{"compound": "rhombohedral Ca3SeO6", "space_group": "R-3", "method": "PBEsol", "hole effective mass m_h* harmonically averaged over directions [m₀]": 2.203, "modulus of rigidity (Hill average) [GPa]": 57.20, "Hill-averaged Young's modulus [GPa]": 148.2, "elastic stiffness c11 [GPa]": 223.8, "elastic stiffness c12 [GPa]": 84.75}
{"compound": "cubic titanium orthosilicate", "space_group": "F-43m", "method": "LDA", "remark": "doubtful", "hole effective mass m_h* harmonically averaged over directions [m₀]": 1.602}
{"compound": "monoclinic manganese(II) pyrovanadate", "space_group": "C2/c", "expt.": "Mn2V2O7 (alpha, triclinic, P-1): ordered moment = 5.19 μB (single crystal, for Mn, 4 K, single-crystal neutron diffraction refinement)", "method": "HSE06", "hole effective mass m_h* harmonically averaged over directions [m₀]": 1.546, "largest single-site spin moment (m_max) [μ_B]": 4.210}
{"compound": "monoclinic C20H14S2", "space_group": "P2_1/c", "system": "external pressure of 4 GPa", "method": "rVV10", "hole effective mass m_h* harmonically averaged over directions [m₀]": 1.382}
{"compound": "hexagonal InGaS3", "space_group": "P6_1", "system": "(0001) plane strained biaxially by +2%, remaining dimensions unchanged", "method": "PBEsol", "hole effective mass m_h* harmonically averaged over directions [m₀]": 1.773, "strain energy per atom [meV/atom]": 2.931, "mean in-plane stress (negative in compression) [GPa]": 1.159}
{"compound": "C14H10Ga2Cl4O4", "space_group": "P-1", "method": "HSE06+D3(BJ)", "remark": "doubtful", "hole effective mass m_h* harmonically averaged over directions [m₀]": 7.826}
{"compound": "monoclinic C18H15NO2", "space_group": "P2_1", "method": "r²SCAN+D4", "remark": "doubtful: the cell isn't fully relaxed", "hole effective mass m_h* harmonically averaged over directions [m₀]": 4.769}
{"compound": "Na2SrSe2", "space_group": "P-3m1", "method": "PBEsol+D3(BJ)", "hole effective mass m_h* harmonically averaged over directions [m₀]": 1.256}